## ordered Ta0.5Nb0.5Ni3 (Cmmm)
PBEsol results
speed of sound (longitudinal, polycrystalline): 5.869 km s⁻¹
transverse sound velocity v_t of the polycrystalline aggregate: 3.064 km s⁻¹
Θ_D (elastic): 447.1 K

## ordered Ti0.5Zr0.5B2 (P6/mmm)
r2SCAN results
density: 5.363 g/cm^3
⟨d_NN⟩: 2.015 Å
lattice parameter a: 3.097 Å
lattice constant c: 6.796 Å
mean bond length between the Ti site and its 12 nearest neighbours: 2.392 Å

## Sb3AlSe2S2Te2 (Cm)
HSE06+D3(BJ) results
calculated direct band gap: 1.382 eV

## Nb2HfSi6 (C222)
r2SCAN results
electron-phonon coupling constant λ: 0.257
electron mean free path at 300 K: 15.54 nm

## Zn6S2Te3Se (P1)
PBEsol results
average electron effective mass: 0.11 m0

## GaAu2BaGe (I-4m2), (110) biaxial strain, ε_∥ = -2.25%, ε_⊥ = 0
PBEsol results
remark: without LO-TO splitting
top zone-centre optical mode: 191 1/cm

## M-YTaO4 (C2/c)
PBEsol results
static dielectric constant κ: 19.3

## Ag2MgGeTe4 (I-42m)
PET-OMAD-S (machine-learned potential) results
volume: 31.3 Å^3/atom

## Ca2NaSbO (P4/mmm)
LDA results
volume: 20.0 Å^3/atom

## AgCNS (Pnnm), +1.5% biaxial strain in the (001) plane
MACE-MPA-0 (machine-learned potential) results
volume: 22.0 Å^3/atom
observed: unstrained AgCNS (Pnnm): volume 20.16 Å³/atom (diffraction)

## InIrTiCa (F-43m)
PBEsol results
polycrystalline Poisson's ratio ν (Hill average): 0.367
speed of sound (longitudinal, polycrystalline): 4.337 km s⁻¹
transverse sound velocity v_t of the polycrystalline aggregate: 1.988 km s⁻¹
Θ_D (elastic): 255.2 K

## Al4AsSb3 (I-42m)
HSE06 results
calculated band gap: 1.68 eV

## Ti2Pt3 (I4/mmm)
PBEsol results
remark: without LO-TO splitting
top zone-centre optical mode: 285 1/cm

## TaKAs2 (I-42d)
PBEsol results
remark: without LO-TO splitting
top zone-centre optical mode: 296 1/cm

## SrGaH5 (F-43m)
PET-OMAD-S+D3(BJ) (machine-learned potential) results
volume: 9.6 Å^3/atom

## Sr4Sc4In3Ga (I4mm)
r2SCAN results
lowest optical phonon frequency at Γ (imaginary shown as negative): 61.14 1/cm

## Pd2Si3 (P63/mmc)
PET-OMat-S (machine-learned potential) results
VRH shear modulus G: 35.01 GPa
Young's modulus (Voigt–Reuss–Hill average): 96.53 GPa
second-order elastic constant C11: 165.3 GPa
second-order elastic constant C12: 121.1 GPa
second-order elastic constant C13: 100.5 GPa
second-order elastic constant C33: 222.2 GPa

## SnHfSe4 (C2/m)
BEEF-vdW results
volume: 29.1 Å^3/atom

## ordered InAs0.8Sb0.2 (I-4m2), uniaxial [001] strain of +1.6%
GFN1-xTB (tight binding) results
lowest optical phonon frequency at Γ (imaginary shown as negative): -26.52 1/cm

## Ti2N2O (C2/m)
LDA results
remark: doubtful: it includes the strain energy of another functional's geometry
formation energy: -2.29 eV per atom

## In3Pd2Cu (P4/mmm)
r2SCAN+SOC results
formation energy: -0.35 eV per atom

## Al2AgNi (Fm-3m)
HSE06 results
formation energy: -0.29 eV per atom

## Al2NP (Pmn21), -1% biaxial strain in the (001) plane
HSE06 results
calculated direct band gap: 1.119 eV

## PbIn2Cl6 (R3)
r2SCAN+rVV10 results
average electron effective mass: 1.27 m0